Calculations on an isolated sheet of BiSbTe3 (P2/m) (1L nanosheet) with PBE+D3(BJ) yield an electron affinity of 4.23 eV.
With DFT-PBE, we obtain for an isolated sheet of Bi2S2Se (remark: doubtful) an electron affinity of 5.02 eV.
Calculations on a (111)-oriented α-Sn surface (Fd-3m) (7.5 Å thick hydrogen-passivated film) with PBEsol+D3 yield an electron affinity of 4.19 eV.
With DFT (LDA), we obtain for a sheet of SnGeSe2 (Pmc21) (1 layer) (remark: doubtful) an electron affinity of 3.62 eV.
With DFT-PBE, we obtain for an isolated sheet of WMoS2Se2 (remark: doubtful) an electron affinity of 4.33 eV.
With DFT-PBEsol, we obtain for the (11-20) face of MgHgZn2S4 (magnesium mercury zinc sulfide) (P3m1) (d_slab = 7.8 Å) an electron affinity of 4.12 eV.
Calculations on the (10-10) face of BaCa2F6 (barium calcium fluoride) (P-3m1) (d_slab = 7.0 Å) with DFT-PBEsol yield an electron affinity of 1.38 eV.
Calculations on a (001)-oriented HfMoN2O2 surface (C2/m) (d_slab = 13.0 Å) with DFT (r2SCAN) yield an electron affinity of 5.83 eV.
Calculations on the (100) face of LiGaO2 (lithium gallium oxide) (Pna21) (d_slab = 5.4 Å) with hybrid DFT (HSE06) yield an electron affinity of 2.08 eV.
Calculations on the (111) face of diamond (C) (10.3 Å thick hydrogen-passivated film) with MS2 yield an electron affinity of 0.59 eV.
Calculations on a sheet of W2MoTe3Se3 with DFT-PBEsol (remark: doubtful) yield an electron affinity of 3.74 eV.
With DFT-PBEsol, we obtain for the (11-20) face of MgCdTe2 (magnesium cadmium telluride) (R3m) (d_slab = 9.2 Å) an electron affinity of 3.69 eV.
With DFT-PBE, we obtain for S_Cl in a sheet of ScCl3 (scandium chloride) (1 in every 24 substituted) an electron affinity of 6.62 eV.
With HSE06@PBE, we obtain for the (110) surface of zinc-blende MgSe (F-43m) (8.4 Å film) an electron affinity of 3.22 eV.
With DFT (LDA), we obtain for a (100) surface slab of HfO2 (hafnium oxide) (~9 Å thick, outermost Hf replaced by Sn) an electron affinity of 5.25 eV.
With hybrid DFT (HSE06), we obtain for an isolated sheet of In6TeS5 (remark: doubtful) an electron affinity of 4.00 eV.
Calculations on a (110) film of MgSiN2 (about 10 Å thick (on the ordered crystal's own axes)) with DFT (LDA) yield an electron affinity of 2.74 eV.
With DFT-PBE, we obtain for the (100) surface of TiBrCl (P4/nmm) (6.9 Å film) an electron affinity of 3.48 eV.
Calculations on an isolated sheet of Ga2SeS (P63mc) (2-layer slab) with DFT-PBE (remark: doubtful) yield an electron affinity of 4.26 eV.
With revPBE, we obtain for the (100) surface of TiWO5 (Pmn21) (7.6 Å film) an electron affinity of 4.43 eV.
With optB88-vdW, we obtain for an isolated sheet of BiSbSe2Te (R3m) (1L nanosheet) (remark: doubtful) an electron affinity of 5.12 eV.
With DFT-PBEsol, we obtain for the (001) face of MgHf2O5 (magnesium hafnium oxide) (Cmcm) (d_slab = 10.4 Å) an electron affinity of 1.80 eV.
With DFT (LDA), we obtain for a sheet of alpha-GeSe (Pnma) (2 layers) an electron affinity of 3.83 eV. Measurements on GeSe (Pnma) find an electron affinity of 4.27 eV (ionisation energy less the band gap).
Calculations on a (110)-oriented In2PAs surface (I-42d) (d_slab = 6.3 Å) with DFT (LDA) yield an electron affinity of 4.70 eV.